Mg2V2O7 [No. 15] / HSE06 / calculated bandgap: 4.73 eV
Sr2GaTaO6 [No. 87] / r2SCAN / calculated bandgap: 4.60 eV
Mg5Zn4O9 [No. 36] / HSE06 / calculated bandgap: 3.86 eV
Mg6SnSe8 [No. 225] / HSE06 / calculated bandgap: 1.29 eV
BaCu2O2 [No. 141] / HSE06 / calculated bandgap: 2.61 eV
CdTiO3 [Pnma] / HSE06 / calculated bandgap: 3.73 eV; vs measured: band gap 2.8 eV (powder, diffuse reflectance)
GaCrSiO5 [No. 62] / r2SCAN / calculated bandgap: 2.87 eV
Y3AlC3 [No. 176] / HSE06 / calculated bandgap: 0.79 eV
CsRbP2S6 [No. 59] / HSE06 / calculated bandgap: 2.92 eV
Zn2PdO3 [P42/mmc] / HSE06 / calculated bandgap: 1.91 eV
Hg3(BF4)AsTe [No. 156] / G0W0 with spin-orbit coupling / calculated bandgap: 3.51 eV
Li18Cd11Sn10S38 [No. 1] / HSE06 / calculated bandgap: 2.73 eV
SrCdHf2O6 [No. 26] / HSE06 / calculated bandgap: 4.56 eV
NaHfO(AsO4) [C2/c] / HSE06 / calculated bandgap: 5.01 eV
NiB36N36 [No. 12] / r2SCAN+rVV10 / calculated bandgap: 2.18 eV
RaZn7Sc16O32 [No. 215] / r2SCANh / calculated bandgap: 4.90 eV
CaSiN2 [No. 122] / HSE06 / calculated bandgap: 5.42 eV; vs measured: CaSiN2 (orthorhombic, Pbca): optical gap 4.16 eV (approximate value, diffuse reflection spectrum)
GaCl2F [No. 176] / HSE06 / calculated bandgap: 5.37 eV
BiAsO3 [No. 109] / HSE06 / calculated bandgap: 3.69 eV
Lu2MgSiO6 [No. 14] / HSE06 / calculated bandgap: 7.65 eV
Li7CuCo8C32O32 [P-43m] / HSE06 / calculated bandgap: 5.27 eV
SrBiAlTiO6 [No. 146] / HSE06 / calculated bandgap: 3.77 eV
spinel CdAl2O4 [No. 227] / HSE06 / calculated bandgap: 4.49 eV
TlBa7V16O40(SeO3)8 [No. 6] / HSE06 / calculated bandgap: 2.02 eV